Simulation summary

crystal, symmetry, system, theory, remark, result, experiment
Sr2OBr2, Ibam, "N substituting for O, 1 in 6", r2SCAN meta-GGA, -, lattice constant a 7.187 Å; lattice constant b 12.08 Å; lattice constant c 6.412 Å; mean distance from the doped site to its 4 nearest neighbours 2.465 Å; change in volume per atom 1.159 %, -
Sc7Si2Te2, Imm2, "P substituting for Te (7-fold site), 1 in 6", r2SCAN meta-GGA, -, lattice constant a 3.988 Å; lattice constant b 13.63 Å; lattice constant c 8.793 Å; mean distance from the doped site to its 7 nearest neighbours 2.771 Å; change in volume per atom -1.890 %, -
B1 lutetium monoselenide, -, -, r2SCAN meta-GGA, -, lattice constant a 5.606 Å; density 9.576 g/cm³; mean distance to the nearest neighbour 2.803 Å; mean distance from Se to its 6 nearest neighbours 2.803 Å, "a = 5.572 Å (NaCl type, 298 K)"
CsCu3S2, P-3m1, -, r2SCAN meta-GGA, -, lattice constant a 5.312 Å; lattice constant c 6.704 Å, -
La2Pd2Cu, C2/m, -, r2SCAN meta-GGA, -, lattice constant a 9.717 Å; lattice constant b 5.661 Å; lattice constant c 4.592 Å, -
monoclinic Cd2Hg4S3Se3, "Cm, no. 8", "As_Se (site 1 of 3), 8.33% As", r2SCAN meta-GGA, -, lattice constant a 18.62 Å; lattice constant b 4.259 Å; lattice constant c 8.534 Å; mean distance from the doped site to its 4 nearest neighbours 2.543 Å; change in volume per atom -0.236 %, -
orthorhombic C4FeK2O4, "Fddd, no. 70", -, HSE06 hybrid DFT, -, lattice constant a 5.576 Å; lattice constant b 11.55 Å; lattice constant c 23.52 Å, "a = 5.543, b = 11.557, c = 23.072 Å (diffraction, on the paper's own axes)"
Cd3HgS2Te2, R3m, "Cl substituting for S (next to 4 Cd), 1 in 8", r2SCAN meta-GGA, -, lattice constant a 4.442 Å; lattice constant c 43.27 Å; mean distance from the doped site to its 4 nearest neighbours 2.861 Å; change in volume per atom 2.061 %, -
MgY2CoO6, R-3, -, r2SCAN meta-GGA, -, lattice constant a 5.394 Å; lattice constant c 12.61 Å; density 5.599 g/cm³; mean distance to the nearest neighbour 1.950 Å; shortest distance between two atoms 1.860 Å, -
triclinic SbScSe2Te, "P1, no. 1", -, rVV10, -, lattice constant a 4.068 Å; lattice constant b 7.130 Å; lattice constant c 10.11 Å, -
hexagonal C40 titanium disilicide, -, "Cd_Si, 16.7% Cd", r2SCAN meta-GGA, -, lattice constant a 4.831 Å; lattice constant c 6.728 Å; mean distance from the doped site to its 10 nearest neighbours 2.779 Å; change in volume per atom 8.285 %, -
hexagonal CuLaNi4, "P-6m2, no. 187", "Ag_Cu, 1 in 6", r2SCAN meta-GGA, -, lattice constant a 5.024 Å; lattice constant c 3.956 Å; mean distance from the doped site to its 6 nearest neighbours 2.537 Å; change in volume per atom 1.408 %, -
orthorhombic GeO8Sn3, "C222, no. 21", "Sb_Sn (site 2 of 2), 1 in 9", r2SCAN meta-GGA, -, lattice constant a 5.560 Å; lattice constant b 10.01 Å; lattice constant c 5.571 Å; mean distance from the doped site to its 6 nearest neighbours 2.027 Å; change in volume per atom 1.344 %, -
orthorhombic AlCd3Pt4, "Fmmm, no. 69", -, r2SCAN meta-GGA, -, lattice constant a 5.903 Å; lattice constant b 5.906 Å; lattice constant c 15.02 Å; density 14.52 g/cm³; mean distance to the nearest neighbour 2.764 Å; mean distance from Cd to its 12 nearest neighbours 2.875 Å, -
trigonal S3SeSn2, "P3m1, no. 156", -, r2SCAN+D3(BJ), -, lattice constant a 3.700 Å; lattice constant c 12.06 Å, -
hexagonal Sb4Zr5, "P63/mcm, no. 193", "P_Sb (8-fold site), 1 in 16", r2SCAN meta-GGA, -, lattice constant a 8.751 Å; lattice constant c 5.956 Å; mean distance from the doped site to its 8 nearest neighbours 2.762 Å; change in volume per atom -1.461 %, -
B2 nickel monoaluminide, -, "Hf_Al, 12.5% Hf", r2SCAN meta-GGA, -, lattice constant a 2.911 Å; mean distance from the doped site to its 8 nearest neighbours 2.578 Å; change in volume per atom 5.043 %, -
trigonal C2NbTaTi2, "P3m1, no. 156", "Hf_Ta (site 1 of 2), 12.5% Hf", r2SCAN meta-GGA, -, lattice constant a 3.093 Å; lattice constant c 19.76 Å; mean distance from the doped site to its 3 nearest neighbours 2.251 Å; change in volume per atom 0.551 %, -
monoclinic Sn3O4 (tritin tetraoxide), "P21/c, no. 14", -, r2SCAN+rVV10, -, lattice constant a 8.144 Å; lattice constant b 4.844 Å; lattice constant c 5.751 Å, -
trigonal PtScY, "P31m, no. 157", "Ti_Y, 1 in 9", r2SCAN meta-GGA, -, lattice constant a 7.045 Å; lattice constant c 4.639 Å; mean distance from the doped site to its 15 nearest neighbours 3.309 Å; change in volume per atom -1.738 %, -
Sb2SeTe2, C2/m, -, HSE06+D3, -, lattice constant a 7.237 Å; lattice constant b 4.175 Å; lattice constant c 10.35 Å; density 6.312 g/cm³; mean distance to the nearest neighbour 2.966 Å; mean distance from Sb to its 6 nearest neighbours 2.977 Å, -
tetragonal AgBHg2Se4, "I-4, no. 82", "Bi_Hg (site 1 of 2), 1 in 8", r2SCAN meta-GGA, -, lattice constant a 5.928 Å; lattice constant c 11.28 Å; mean distance from the doped site to its 4 nearest neighbours 2.838 Å; change in volume per atom 2.665 %, -
Cs2WClBr5, I4mm, "Rb substituting for Cs, 1 in 8", r2SCAN meta-GGA, -, lattice constant a 7.562 Å; lattice constant c 10.64 Å; mean distance from the doped site to its 12 nearest neighbours 3.738 Å; change in volume per atom -0.917 %, -
tetragonal Cu4YZn2, "I4/mmm, no. 139", -, r2SCAN meta-GGA, -, lattice constant a 6.394 Å; lattice constant c 4.943 Å; density 7.787 g/cm³; mean distance to the nearest neighbour 2.493 Å; shortest distance between two atoms 2.426 Å, -
antiperovskite AsCr3N, -, -, DFT (PBEsol), doubtful, lattice constant a 5.256 Å; lattice constant c 7.893 Å; density 7.460 g/cm³; mean distance to the nearest neighbour 2.030 Å; mean distance from As to its 8 nearest neighbours 2.503 Å, "a = 5.36, c = 8.066 Å (tetragonal antiperovskite)"
orthorhombic Al6Ni5Pt, "Pmmm, no. 47", -, r2SCAN meta-GGA, -, lattice constant a 2.918 Å; lattice constant b 5.776 Å; lattice constant c 8.690 Å, -
6R-tantalum disulphide, -, "Cr_Ta (site 1 of 2), 1 in 8", r2SCAN+rVV10, -, lattice constant a 3.350 Å; lattice constant c 35.86 Å; mean distance from the doped site to its 6 nearest neighbours 2.402 Å; change in volume per atom 0.082 %, -
Pt2Zn3Sn2, P63/mmc, "In substituting for Zn (9-fold site), 1 in 18", r2SCAN meta-GGA, -, lattice constant a 4.367 Å; lattice constant c 15.58 Å; mean distance from the doped site to its 9 nearest neighbours 2.803 Å; change in volume per atom 1.280 %, -
orthorhombic MgO5Sn2, "Cmc21, no. 36", -, r2SCAN meta-GGA, -, lattice constant a 3.933 Å; lattice constant b 10.27 Å; lattice constant c 10.29 Å, -
rhombohedral BiF6Tl, "R-3, no. 148", "Pb_Bi, 1 in 4", r2SCAN meta-GGA, -, lattice constant a 5.391 Å; lattice constant c 16.09 Å; mean distance from the doped site to its 6 nearest neighbours 2.245 Å; change in volume per atom -0.800 %, -
rhombohedral N4TiV2Zr, "R3m, no. 160", "Ni_V (site 1 of 4), 25% Ni", DFT (PBEsol), -, lattice constant a 3.019 Å; lattice constant c 57.84 Å; mean distance from the doped site to its 6 nearest neighbours 2.120 Å; change in volume per atom 0.506 %, -
rhombohedral H6RhY, "R-3m, no. 166", "La_Y, 1 in 8", r2SCAN meta-GGA, -, lattice constant a 4.456 Å; lattice constant c 11.65 Å; mean distance from the doped site to its 12 nearest neighbours 2.535 Å; change in volume per atom 1.636 %, -